Computed values

According to MS2, Sn4Pb9Si3 in P3m1 has a density of states within about 0.4 eV of the Fermi level of 0.292 states/eV per atom.
At the DFT (LDA) level, CaMnSnO4 in Imma (+3% [100] uniaxial strain) (remark: doubtful) shows a density of states within about 0.4 eV of the Fermi level of 0.161 states/eV per atom and a spin polarisation near the Fermi level of 58.55 %.
At the PBE+D3(BJ) level, V3ReS8 in Pmm2 shows a density of states within about 0.4 eV of the Fermi level of 0.316 states/eV per atom, a spin polarisation near the Fermi level of -16.15 % and a largest spin moment on one atom of 0.566 μB.
According to DFT-PBE, Ti2HfO5 in Cm (ε_biax = +2.4% in the (001) plane) has a density of states within about 0.4 eV of the Fermi level of 0.413 states/eV per atom.
At the DFT-r2SCAN level, α-MnTe in P63/mmc (spins ferromagnetic) shows a density of states within about 0.4 eV of the Fermi level of 0.485 states/eV per atom, a spin polarisation near the Fermi level of 16.47 % and a largest spin moment on one atom of 4.064 μB. Experimentally, MnTe (hexagonal NiAs type, P63/mmc) has an ordered moment of 4.8 μB (for Mn, neutron diffraction).
According to DFT (LDA), KCoF3 (potassium cobalt fluoride) in P4/mmm has a density of states within about 0.4 eV of the Fermi level of 0.708 states/eV per atom and a largest spin moment on one atom of 2.497 μB. In experiments on it, the ordered moment is 3.33 μB (powder, for Co, neutron diffraction).
At the BLYP level, Pb2CGe in P3m1 shows a density of states within about 0.4 eV of the Fermi level of 0.311 states/eV per atom.
According to optB86b-vdW, W2MoN3 in Imm2 (Imm2 configuration, 42% heteroatomic pairs) has a density of states within about 0.4 eV of the Fermi level of 0.540 states/eV per atom.